Calculated properties

Task: estimate the DFT-r2SCAN result for IrBiO₄ (P2₁/c).
Answer: cell volume per atom 12.6 Å^3/atom

Task: estimate the DFT-r2SCAN result for K2Ca(SO4)2 (R-3m).
Answer: cell volume per atom 13.2 Å^3/atom

Q: What does r²SCAN+U give for V₃Mg₂BiO₁₂ (C2/c)?
A: The cell volume per atom is 12.8 Å^3/atom.

Q: What does DFT-r2SCAN give for Re₃N (P6̄m2)?
A: The cell volume per atom is 12.2 Å^3/atom.

Task: estimate the DFT-r2SCAN result for ordered Li₂BaGe₀.₈Si₀.₂O₄ (I4̄).
Answer: cell volume per atom 12.9 Å^3/atom

Q: What does DFT-HSE06 give for BaSr2ONF (Pnma)?
A: The cell volume per atom is 19.4 Å^3/atom.

Task: estimate the DFT-r2SCAN result for Mn₄GeSe₈ (F4̄3m).
Answer: cell volume per atom 22.5 Å^3/atom

In the lab, CuAgO2 (R-3m) shows a volume of 12.39 Å³/atom (diffraction).
Task: estimate the DFT-r2SCAN result for CuAgO₂ (C2/m).
Answer: cell volume per atom 12.4 Å^3/atom

Q: What does DFT-r2SCAN give for AlVFe₂ (P3̄m1)?
A: The cell volume per atom is 11.3 Å^3/atom.

Task: estimate the DFT-r2SCAN result for Ru₂Cr₂La₃SrO₁₂ (Pmc2₁).
Answer: cell volume per atom 12.1 Å^3/atom

Task: estimate the r²SCAN+rVV10 result for monoclinic AlGaO₃.
Answer: cell volume per atom 9.8 Å^3/atom

Task: estimate the DFT-r2SCAN result for LiCo2Ni (Immm).
Answer: cell volume per atom 11.5 Å^3/atom

Q: What does DFT-r2SCAN give for Nb₃Sc₆C₈ (P3̄1m)?
A: The cell volume per atom is 12.8 Å^3/atom.

Q: What does r²SCANh give for BiAl₈Zn₈As₇S₈ (Cm)?
A: The cell volume per atom is 21.7 Å^3/atom.

Task: estimate the DFT-r2SCAN result for OsSeS (P2₁3).
Answer: cell volume per atom 16.3 Å^3/atom

Q: What does r²SCAN+rVV10 give for OsNdSi (P4/nmm)?
A: The cell volume per atom is 20.5 Å^3/atom.

Task: estimate the r²SCAN+rVV10 result for CuBi (Pmma).
Answer: cell volume per atom 21.7 Å^3/atom

Q: What does DFT-r2SCAN give for AlMn₃B₄ (Pmmm)?
A: The cell volume per atom is 8.9 Å^3/atom.

Task: estimate the DFT-r2SCAN result for Tc6CoIr3 (P21/m).
Answer: cell volume per atom 13.8 Å^3/atom

Task: estimate the DFT-r2SCAN result for WFeSi (Ama2).
Answer: cell volume per atom 12.2 Å^3/atom

Task: estimate the r²SCAN+rVV10 result for IrSnTe (P2₁/c).
Answer: cell volume per atom 22.5 Å^3/atom

Q: What does DFT-r2SCAN give for Ca8La8Pd48C (P4/mmm) (no spin)?
A: The cell volume per atom is 17.6 Å^3/atom.

Q: What does DFT-HSE06 give for Ag₂SiS₃ (P2₁/c)?
A: The cell volume per atom is 22.1 Å^3/atom.

Q: What does DFT-r2SCAN give for Ga₂RhHf₆ (P6̄2m)?
A: The cell volume per atom is 19.6 Å^3/atom.